Computed values

| crystal | symmetry | system | measured | method | remark | result |
|---|---|---|---|---|---|---|
| SrMnZrN3 | #11 | (001)-oriented surface, 14.6 Å film | - | MACE-MPA-0 (machine-learned potential) | - | γ_surf 1.22 J m-2 |
| ordered Cd0.5Hg0.5S | #156 | (11-20)-oriented surface, 6.2 Å film | - | HSE06 | - | electron affinity χ 3.88 eV |
| HfPtPd2 | I4/mmm | (100) surface, 9.9 Å film | - | GGA-PBEsol | - | γ_surf 2.26 J m-2 |
| TiSiSb | - | (100) slab, about 9 Å thick (on the ordered crystal's own axes), with Hf for the outermost Ti | - | HSE06 | - | work function Φ 4.05 eV |
| Sc3Zr | #194 | (0001)-oriented surface, 7.6 Å film | - | HSE06 | doubtful: it includes the strain energy of another functional's geometry | γ_surf 1.47 J m-2 |
| BaRhO6I | #149 | (11-20)-oriented surface, 5.2 Å film | - | GGA-PBEsol | - | electron affinity χ 4.60 eV |
| Ti2Ni | #63 | - | Ti2Ni (Fd-3m): volume 14.94 Å³/atom (diffraction) | r²SCAN | - | average volume per atom 14.7 Å3/atom |
| HfZr2PtAu2Al3 | #38 | - | - | r²SCAN | - | cell length a 4.107 Å; b-axis length 11.68 Å; lattice parameter c 6.795 Å |
| Bi | #194 | - | Bi (A7, R-3m): density 9.8 g/cm³ (293 K) | r²SCAN | - | cell length a 5.406 Å; lattice parameter c 7.114 Å; volumetric mass density 7.711 g/cm3; ⟨dNN⟩ 3.034 Å; minimum interatomic distance 3.034 Å |
| ordered Hg0.2Zn0.8Se0.4Te0.6 | #160 | (11-20)-oriented surface, 4.2 Å film | - | MACE-MPA-0 (machine-learned potential) | - | γ_surf 0.12 J m-2 |
| InGa2B2P5 | #160 | Ge_P defect (site 5 of 5), 1 in 15 | - | HSE06 | doubtful: it includes the strain energy of another functional's geometry | ΔE_sub 1.66 eV |
| ZnBi2O6 | #162 | neutral Zn_Bi defect, 27-atom cell, from the pure elements | - | r2SCAN+D3(BJ) | - | formation energy 3.59 eV |
| KIrS2 | - | (11-20) film, about 11 Å thick (on the ordered crystal's own axes), with Cs for the outermost K | - | WC | - | calculated lowest direct band-gap energy E_dir 0.385 eV |
| Ga2B3N3As2 | #8 | Ge_As defect (3-fold site), 25% Ge | - | WC | - | density of states N(E) averaged over approximately EF ± 0.4 eV 0.049 states/eV per atom |
| In2TeS | Pmn21 | - | - | WC | doubtful: it includes the strain energy of another functional's geometry | ΔEf -0.36 eV per atom |
| TiTa | #123 | (110)-oriented surface, 8.2 Å film | - | PET-OMAD-S (machine-learned potential) | - | γ_surf 2.12 J m-2 |